{"formula": "Ga3AlN3As", "sg": "Pm", "case": "+2.4% biaxial strain in the (001) plane", "xc": "r²SCAN", "remark": "without LO-TO splitting", "highest optical phonon frequency at Γ [cm^-1]": 601}
{"formula": "TaRuAs", "sg": "F-43m", "case": "+3% biaxial strain in the (111) plane", "xc": "SCAN", "volume [A^3/atom]": 17.7}
{"formula": "TiTaHfAl5", "sg": "P4/mmm", "xc": "GGA-PBEsol", "resistivity ρ at 300 K [uOhm cm]": 18.0}
{"formula": "Be2TeSe", "sg": "Cmmm", "xc": "LDA", "polycrystalline transverse sound velocity [km/s]": 2.563, "Debye temperature from elastic constants [K]": 314.4}
{"formula": "NaKSeS", "sg": "P3m1", "xc": "SCAN", "E_f [eV/atom]": -0.96}
{"formula": "Mg2HgZnTe4", "sg": "P3m1", "xc": "r²SCAN", "E_f [eV/atom]": -0.70}
{"formula": "LiSrAs", "sg": "P6_3/mmc", "xc": "revTPSS", "volume [A^3/atom]": 23.8, "experiment": "LiSrAs (Pnma): volume 23.13 Å³/atom (295 K, diffraction)"}
{"formula": "Ga5BP6", "sg": "Pmm2", "xc": "HSE06", "computed Eg^dir [eV]": 1.742}
{"formula": "Ga3N2P", "sg": "P31m", "xc": "r²SCAN", "volume [A^3/atom]": 14.0}
{"formula": "chalcopyrite AgInS2", "case": "-4.5% biaxial strain in the (001) plane", "xc": "GAM", "elastic strain energy [meV per atom]": 15.83, "mean in-plane normal stress in the tension-positive convention [GPa]": -2.146}
{"formula": "InScCu4", "sg": "F-43m", "xc": "MACE-MPA-0 (machine-learned potential)", "lowest optical-branch frequency at the BZ center (negative for an imaginary mode) [cm^-1]": 86.22}
{"formula": "Al4Sb3Se", "sg": "Pmm2", "xc": "GGA-PBEsol", "bulk modulus B [GPa]": 69}